Within PBEsol+D3(BJ), In7PAs5Sb (space group R3m) is found to have a calculated electronic band gap of 0.00 eV. Within GW (G₀W₀@PBE), Ag2 Li1 Na1 Se2 (space group P4mm, #99) is found to have a calculated electronic band gap of 0.68 eV. Within MS2, bismuth telluride (space group R-3m, #166) is found to have a calculated electronic band gap of 0.26 eV. Experimentally, Bi2Te3 (R-3m) has a band gap of 0.15 eV (tellurobismuthite). Within B3LYP, Ag2 Bi1 Na1 Te4 (space group I-42m, #121) (remark: doubtful: the run may have ended in a false, metastable or unconverged electronic or spin state) is found to have a calculated electronic band gap of 0.28 eV. Within mBJ, C2 Hf1 Si1 (space group P6_3mc, #186) is found to have a calculated electronic band gap of 1.86 eV. Within DFT (LDA), Mg1 O2 Zn1 (space group Pmn2_1, #31) (+1.6% biaxial strain in the (001) plane, other dimensions held) is found to have a calculated electronic band gap of 1.68 eV. Experimentally, Mg1 O2 Zn1 (alloy, P63mc) has a band gap of 4.5 eV (film). Within B3LYP+D3(BJ), Ge1 Hf1 O8 Ti2 (space group Pmm2, #25) is found to have a calculated electronic band gap of 4.36 eV. Within GW (G₀W₀@PBE), h-BN (space group P63/mmc) (+1.5% uniaxial strain along [1-100]) is found to have a calculated electronic band gap of 5.00 eV. When unstrained BN (hexagonal, P63/mmc) is measured, the band gap is 5.8 eV (298 K).